| Formula | Symmetry | System | Functional | Remark | Volume [Å³ per atom] | expt. |
|---|---|---|---|---|---|---|
| hexagonal HgTe | P6_3/mmc | - | hybrid DFT (HSE06) | doubtful: it relaxed to a cell whose proportions differ from the given one's by over 8% | 36.6 | HgTe (F-43m): volume 34.01 Å³/atom (diffraction) |
| tetragonal LaBi2O4Cl | P4/mmm | - | DFT (r2SCAN) | - | 17.9 | - |
| orthorhombic Co2Ni3Si10 | Immm | +2.4% biaxial strain in the (001) plane | DFT (r2SCAN) | - | 13.1 | - |
| cubic PbZrO3 | Pm-3m | - | MACE-MPA-0 (machine-learned potential) | - | 14.9 | PbZrO3 (Pbam): volume 14.25 Å³/atom (300 K, diffraction) |
| SrNiPdInSi | Pma2 | - | hybrid DFT (HSE06) | - | 19.5 | - |
| trigonal In2AlPAs2 | P3m1 | at 3 GPa | DFT (PBEsol) | - | 24.4 | - |
| Mn3Fe3Pt2Ni2 | P4mm | at 6 GPa | DFT (PBEsol) | - | 11.9 | - |
| monoclinic Fe5Ni6Si | C2/m | - | DFT (PBEsol) | - | 10.7 | - |
| monoclinic LuTaSe4 | P2/c | at 2 GPa | DFT (PBEsol) | - | 23.0 | - |
| monoclinic SrCaNi4F12 | C2/m | -1% biaxial strain in the (001) plane | DFT (PBEsol) | - | 13.0 | - |
| orthorhombic TiMnRh2 | Pmmm | - | PET-OMat-S (machine-learned potential) | - | 14.4 | - |
| hexagonal Pd3InSn2 | P6_3/mmc | - | DFT (PBEsol) | - | 20.0 | - |
| CaSc2Te4 | I422 | - | MS-B86bl | - | 35.5 | - |
| monoclinic Ni3Sb4 | C2/m | at 5 GPa | PET-OMat-S (machine-learned potential) | - | 18.0 | - |
| CaSO4 | I41/a | - | DFT (r2SCAN) | - | 11.4 | CaSO4 (Cmcm): volume 12.73 Å³/atom (diffraction) |
| monoclinic Nb2TaSiGe5 | C2 | -1.2% biaxial strain in the (001) plane | hybrid DFT (HSE06) | - | 15.4 | - |
| Ga4BNP4 | R3m | - | MACE-MPA-0 (machine-learned potential) | - | 17.2 | - |
| NbCo6Ti5 | Cmmm | at 8 GPa | DFT (PBEsol) | - | 12.4 | - |
| rhombohedral K2BaSnI6 | R3 | at 4 GPa | DFT (r2SCAN) | - | 38.8 | - |
| tetragonal AlW4Mo5 | P4/mmm | - | EAM (force field) | - | 16.0 | - |
| tetragonal ZrHfCu | P4/mmm | - | DFT (PBEsol) | - | 18.4 | - |
| cubic perovskite BaMoO3 | Pm-3m | - | WC | - | 13.0 | - |
| orthorhombic YCo | Cmcm | -1% uniaxial strain along [100] | WC | - | 19.1 | - |
| monoclinic InB3NP3 | Pm | - | DFT (r2SCAN) | - | 13.4 | - |